First-principles data

SmPd2Al3 [P6/mmm]
functional: AM05
lattice constant a: 5.374 angstrom
length of lattice vector c: 4.199 angstrom
experiment: a = 5.413, c = 4.2 Å (diffraction)